r2SCAN run on ZrZn₅ (space group F4̄3m, cubic) finished: ρ = 7.39 g/cm3, ΔE vs. competing phases = 221 meV atom⁻¹, cohesive energy of the solid = 2.21 eV/atom, density of states at the Fermi level = 0.49 per eV per atom
r2SCAN run on Pd₃Bi₄ (space group C2/m, monoclinic) finished: ΔE_f = -0.24 eV/atom
r2SCAN run on NbPtIn (space group F4̄3m, cubic) finished: net magnetization = 0.00 Bohr magnetons per atom
r2SCAN run on CuGeSi₃As₃ (space group Pmn2₁, orthorhombic) finished: ρ = 4.42 g/cm3, ΔE vs. competing phases = 86 meV atom⁻¹, cohesive energy of the solid = 3.81 eV/atom
HSE06 run on Sr₁₁Pb₄W₃N₁₂ (space group R3, rhombohedral) finished: calculated band gap = 1.88 eV
HSE06 with spin-orbit coupling where it matters, averaged at 300 K, over all directions run on Mg₆SbPN₂ (space group Fm3̄m, cubic) finished: average hole effective mass (HSE06) = 0.49 m0
r2SCAN run on Ag₁₃Ta₁₂N₁₁ (space group P6̄m2, hexagonal) finished: ΔE_f = -0.78 eV/atom
r²SCAN+U run on Na2Ni2Mo3O12 (space group C2/c) finished: mean atomic volume = 14.2 Å3/atom
r²SCAN, against HSE06's band edges run on Rb₂Cu₂TeS (space group Pmmn, orthorhombic), substitutional nickel impurity at the copper site (Ni_Cu) finished: donor energy level below the bottom of the conduction band = 2.13 eV, acceptor energy level E_A measured from the top of the valence band = 1.86 eV, min(E_T − E_V, E_C − E_T) for the deepest defect level = 0.68 eV, acceptor-related emission peak energy = 1.53 eV, classical carrier capture barrier ΔE_b = 1.76 eV
r2SCAN run on Ru₂TaO₆ (space group P4₂/mnm, tetragonal) finished: mean atomic volume = 11.0 Å3/atom
r2SCAN run on SrLaHfTaO₇ (space group Imma, orthorhombic) finished: ΔE_f = -3.60 eV/atom
r2SCAN run on NdPaO₄ (space group P4/mmm, tetragonal) (remark: 4f moments left out) finished: net magnetization = 0.00 Bohr magnetons per atom
HSE06 run on Cs₂AuSi (space group I4̄2m, tetragonal) finished: calculated smallest direct band-gap energy E_g,dir = 1.25 eV, calculated band gap including spin-orbit coupling = 1.21 eV
HSE06 run on molybdenum sulfide selenide (space group P3̄m1, trigonal) finished: calculated band gap = 1.29 eV [experiment: MoSeS (P3m1): optical gap 1.78 eV (film, 1 layer, 0 K, photoluminescence of the neutral exciton)]
r2SCAN run on Ga₂V₄O₉ (space group P3̄c1, trigonal) (remark: the magnetic order is undecided) finished: highest magnetic moment on any atom = 1.46 μ_B, magnetisation μ_0M = 0.00 T
r2SCAN run on Nb₃B₄ (space group Immm, orthorhombic), (001) surface plane finished: work function φ = 3.94 eV [experiment: Nb3B4 (Immm): work function 3.89 eV (298 K)]
r2SCAN run on Mo₂GaB₂ (space group P4/mbm, tetragonal), (110) surface plane finished: surface energy γ = 2.05 J/m2
r2SCAN run on Cs₂MgI₂Br₂ (space group I4/mmm, tetragonal) finished: ρ = 3.82 g/cm3, ΔE vs. competing phases = 75 meV atom⁻¹, cohesive energy of the solid = 2.87 eV/atom
r2SCAN run on LiCo2Ni2 (space group P-3m1) finished: mean atomic volume = 10.9 Å3/atom
r²SCAN+rVV10 run on LaTh₃C₄ (space group Cm, monoclinic) finished: mean atomic volume = 20.8 Å3/atom
r²SCAN+D4 run on Pt3Bi5Se (space group P31m) finished: shear modulus G = 17 GPa, elastic modulus = 46 GPa
HSE06 run on Al₂SiSe (space group I4̄2d, tetragonal) finished: calculated smallest direct band-gap energy E_g,dir = 1.97 eV, calculated band gap including spin-orbit coupling = 1.77 eV, ρ = 2.85 g/cm3, ΔE vs. competing phases = 68 meV atom⁻¹
HSE06 run on TlZn₂IrSe₄ (space group P3̄m1, trigonal) finished: ΔE_f = -0.64 eV/atom
r²SCAN+rVV10 run on W3TeS5 (space group Cm) finished: ΔE_f = -0.76 eV/atom
r2SCAN run on Zr₄Mn₃Fe₃Ni₂ (space group P6̄m2, hexagonal) finished: ΔE_f = -0.21 eV/atom
r2SCAN run on AuHf18Sn5O48 (space group P2) (remark: the magnetic order is undecided) finished: highest magnetic moment on any atom = 0.38 μ_B, magnetisation μ_0M = 0.01 T
r²SCAN+rVV10 run on KTiTe₂ (space group R3̄m, rhombohedral) finished: ρ = 4.78 g/cm3, cohesive energy of the solid = 3.74 eV/atom
HSE06 run on B₄AsP₃ (space group P6₃mc, hexagonal) finished: calculated band gap = 1.58 eV
G0W0@r²SCAN (with r²SCAN's spin-orbit coupling added) run on Li2TlMgSbSe4 (space group R3m) finished: calculated smallest direct gap from G0W0 with spin-orbit coupling = 1.14 eV, calculated offset of the smallest direct gap above the band gap in G0W0 with SOC = 0.02 eV
r²SCANh run on SrSnAs₂ (space group C2/c, monoclinic) finished: net magnetization = 0.00 Bohr magnetons per atom
r²SCAN, against HSE06's band edges run on Ba₃SnO₄ (space group Pmn2₁, orthorhombic), hydrogen at an interstitial site (Hᵢ) finished: donor energy level below the bottom of the conduction band = 1.14 eV, min(E_T − E_V, E_C − E_T) for the deepest defect level = 1.14 eV, acceptor energy level E_A measured from the top of the valence band = 1.76 eV, formation energy of interstitial H⁺ with the Fermi level at the valence band maximum = -1.25 eV
HSE06 run on Ru2HfGe (space group Fm-3m) finished: calculated band gap = 0.52 eV